Ba3NiN2O (P4/mmm, #123), S_N, 1 in 8 by HSE06 (remark: doubtful) -> largest local spin magnetic moment μ_spin 1.197 μ_B
RbAlS2 (C2, #5), v_Rb⁰, 32-atom cell by r²SCAN -> largest local spin magnetic moment μ_spin 0.066 μ_B
manganese tetraboride(010) slab (Pnnm, #58), 10.7 Å film by HSE06 -> largest local spin magnetic moment μ_spin 2.212 μ_B
Cs2RbCrF6 (Fm-3m, #225) by r2SCAN+rVV10 -> largest local spin magnetic moment μ_spin 2.545 μ_B
CaV2O5 (Pmmn, #59) by BEEF-vdW -> largest local spin magnetic moment μ_spin 0.939 μ_B
In15FeSe16 (P3m1, #156) by LDA (remark: doubtful: the moment doesn't fit the electron count, so bands are partly filled on this k-mesh) -> largest local spin magnetic moment μ_spin 3.116 μ_B
Rb2CuF5 (P4/mmm, #123) by r²SCAN -> largest local spin magnetic moment μ_spin 1.156 μ_B
Mn3Pt12Ga (P4/mmm) by mTASK -> largest local spin magnetic moment μ_spin 4.373 μ_B
KMnF3 (P21/m), (100) surface, 8.8 Å film by LDA+U (remark: not the ground state) -> largest local spin magnetic moment μ_spin 4.657 μ_B
Sr4In8O15N (Pm, #6) by r²SCAN -> largest local spin magnetic moment μ_spin 0.747 μ_B
Hf4CrN3 (P63/mmc), C substituting for N (site 2 of 2), 16.7% C by HSE06 -> largest local spin magnetic moment μ_spin 3.350 μ_B
Mg2Sc2MnS6, slab model of the (110) surface, about 10 Å thick (on the ordered crystal's own axes), with Se for the outermost S by HISS -> largest local spin magnetic moment μ_spin 4.496 μ_B
NaNiO2 (Pmmn), (100) surface, 7.0 Å film by HSE12 -> largest local spin magnetic moment μ_spin 1.631 μ_B
BaMnP2Se8(10-10) slab (P-3, #147), 5.3 Å film by EV93 -> largest local spin magnetic moment μ_spin 3.741 μ_B
Yb2GdIn3 (P-3m1, #164) by PBEsol -> largest local spin magnetic moment μ_spin 7.029 μ_B
Ta2WVS8 (P3m1), neutral Ta vacancy (site 2 of 2), 36-atom cell by HSE06+D3(BJ) -> largest local spin magnetic moment μ_spin 1.208 μ_B
SrRu2O6 (P-31m, #162), F_O, 1 in 18 by r²SCAN (remark: doubtful) -> largest local spin magnetic moment μ_spin 1.600 μ_B
MnAg3S4 (I-42m), (100) surface, 5.6 Å film by LDA -> largest local spin magnetic moment μ_spin 2.001 μ_B
Cu3Nb2O8 (P-1) by r2SCAN+D3(BJ)-ATM (remark: not the ground state) -> largest local spin magnetic moment μ_spin 0.682 μ_B [experimental value: ordered moment 0.89 μB (for Cu, the larger of two copper sites' moments, at 1.6 K, by neutron diffraction, on a powder)]
LiCr2IO6 (R3, #146) by PBEsol (remark: doubtful) -> largest local spin magnetic moment μ_spin 2.745 μ_B
KTbS2 (R-3m, #166) by HISS -> largest local spin magnetic moment μ_spin 5.987 μ_B
K2RuBr6(110) slab (C2/m, #12), 11.7 Å film by v2-sregTM -> largest local spin magnetic moment μ_spin 1.470 μ_B
Ba3SrTa2O9 (P-3m1, #164), C_O (6-fold site), 11.1% C by MGGAC (remark: doubtful: differences from other cells or methods may come from unequal k-meshes, smearings or other settings) -> largest local spin magnetic moment μ_spin 0.766 μ_B
GdF3 (Pnma) by r²SCAN -> largest local spin magnetic moment μ_spin 6.942 μ_B
manganese tungstate (Cmcm, #63) by r2SCAN+rVV10 (remark: not the ground state) -> largest local spin magnetic moment μ_spin 4.308 μ_B [experimental value: MnWO4 (wolframite, monoclinic P2/c): ordered moment 4.5 μB (for Mn, 9 K, neutron diffraction)]
Cs4CrTe4(110) slab (I-42m, #121), 15.9 Å film by r²SCAN -> largest local spin magnetic moment μ_spin 2.772 μ_B
neodymium oxybromide (P4/nmm, #129) by mBEEF -> largest local spin magnetic moment μ_spin 2.840 μ_B
Mn3Al4 (I4/mmm, #139), Cu_Mn (8-fold site), 1 in 15 by r²SCAN -> largest local spin magnetic moment μ_spin 3.491 μ_B
Ce2In(11-20) slab (P6_3/mmc, #194), 5.4 Å film by PBEsol -> largest local spin magnetic moment μ_spin 0.200 μ_B
H8CdCuO4Cl4 (P-1, #2) by vdW-DF-cx -> largest local spin magnetic moment μ_spin 0.536 μ_B
RuFeP2 (Pmc2_1, #26) by HSE06 -> largest local spin magnetic moment μ_spin 0.011 μ_B
Ba4FeBi3O12 (Im-3m, #229) by PBEsol -> largest local spin magnetic moment μ_spin 3.008 μ_B